Simulation summary

[PBEsol] TiNbRu4Al2 (space group R-3m), neutral Ti-on-Nb antisite, 32-atom cell (remark: doubtful): electronic DOS in a window of about ±0.4 eV centered on the Fermi energy = 0.539 states/eV per atom
[LDA] Na2Bi2S3Te (space group Cm), (010) surface, 8.3 Å film (remark: doubtful: it includes the strain energy of another functional's geometry): surface formation energy = 0.50 J/m^2
[PBE0@PBE] α-PbO2-type germanium dioxide (space group Pbcn, orthorhombic), (001)-oriented surface, 9.7 Å thick film: calculated direct gap E_g,dir = 4.740 eV [measured: bulk GeO2 (rutile, P42/mnm): band gap = 4.6 eV (single crystal, spectroscopic ellipsometry)]
[PBEsol] CoPtSi2 (space group P21), (001) surface, 9.4 Å film: surface formation energy = 1.42 J/m^2